Q: What does HSE06 give for 2H-tungsten diselenide?
A: The computed minimum direct band gap is 1.94 eV.
In the lab, it shows a smallest direct gap of 1.62 eV (300 K, piezoreflectance).

Q: What does HSE06 give for Ga5As3Te3 (space group Pmm2)?
A: The computed minimum direct band gap is 0.43 eV.

Q: What does HSE06 give for Ca3SnSe4 (space group Cmmm)?
A: The computed minimum direct band gap is 2.42 eV and the computed band gap with SOC is 2.38 eV.

Q: What does HSE06 give for LiZnInF6 (space group P321)?
A: The computed minimum direct band gap is 6.62 eV.

Task: estimate the HSE06 result for MgPtF6 (space group R-3).
Answer: computed minimum direct band gap 4.73 eV

Task: estimate the HSE06 result for La2ZrO5 (space group Pnma).
Answer: computed minimum direct band gap 5.64 eV and computed band gap with SOC 5.56 eV

Task: estimate the r2SCAN+rVV10 result for CdAlBiTe (space group R3m).
Answer: computed minimum direct band gap 0.44 eV

Task: estimate the HSE06 result for Na2Sn2Se3 (space group P21/c).
Answer: computed minimum direct band gap 2.09 eV and computed band gap with SOC 1.75 eV

Task: estimate the HSE06 result for Mg2CdSe3 (space group Cc).
Answer: computed minimum direct band gap 2.84 eV

Q: What does HSE06 give for HgInAsSe (space group R3m)?
A: The computed minimum direct band gap is 0.18 eV and the computed band gap with SOC is 0.06 eV.

Q: What does HSE06 give for orthorhombic perovskite lanthanum scandate?
A: The computed minimum direct band gap is 5.85 eV.
Experiment gives it a band gap of 6.0 eV (onset of optical conductivity).

Task: estimate the r2SCANh result for Ag6GeO4(SO4) (space group I41/amd).
Answer: computed minimum direct band gap 0.68 eV, computed band gap with SOC 0.68 eV, D_calc 6.54 g/cm3 and energy above the lowest-energy combination of other phases -13 meV atom⁻¹

Q: What does r2SCAN+U give for Li2MnW2O8 (space group P-1)?
A: The computed minimum direct band gap is 2.86 eV and the computed band gap with SOC is 2.76 eV.

Q: What does HSE06 give for In2Ti2O7 (space group Fd-3m)?
A: The computed minimum direct band gap is 2.28 eV, the computed band gap with SOC is 2.06 eV, the D_calc is 5.96 g/cm3 and the energy above the lowest-energy combination of other phases is 126 meV atom⁻¹.

Q: What does HSE06 give for CaAg2Te2 (space group Pnma)?
A: The computed minimum direct band gap is 1.44 eV and the computed band gap with SOC is 1.27 eV.

Q: What does HSE06 give for CsTmHgS3 (space group Cmcm) (remark: 4f levels left out)?
A: The computed minimum direct band gap is 3.06 eV.

Task: estimate the HSE06 result for β-Sr2SiO4 (space group P21/c).
Answer: computed minimum direct band gap 6.37 eV and computed band gap with SOC 6.34 eV

Q: What does r2SCAN+U give for BaCuO2(O2) (space group P-1)?
A: The computed minimum direct band gap is 1.14 eV.

Task: estimate the HSE06 result for lithium gallate (space group Pna21).
Answer: computed minimum direct band gap 5.09 eV and computed band gap with SOC 5.09 eV
Measurements on it find an optical gap of 5.6 eV (at an unstated temperature, on a sample made by ion exchange) and a band gap of 5.6 eV (orthorhombic).

Q: What does HSE06 give for CdSc2O4 (space group Pnma)?
A: The computed minimum direct band gap is 4.29 eV and the computed band gap with SOC is 4.29 eV.

Task: estimate the HSE06 result for PbZrO4 (space group P21).
Answer: computed minimum direct band gap 2.77 eV and computed band gap with SOC 2.72 eV

Q: What does HSE06 give for Ba2Sr5B4S13 (space group C2/c)?
A: The computed minimum direct band gap is 3.45 eV and the computed band gap with SOC is 3.44 eV.

Q: What does HSE06 give for TmAuW2O8 (space group P2/c) (remark: 4f levels left out)?
A: The computed minimum direct band gap is 3.11 eV and the computed band gap with SOC is 2.83 eV.

Task: estimate the HSE06 result for K3GeTe3 (space group C2/c).
Answer: computed minimum direct band gap 2.01 eV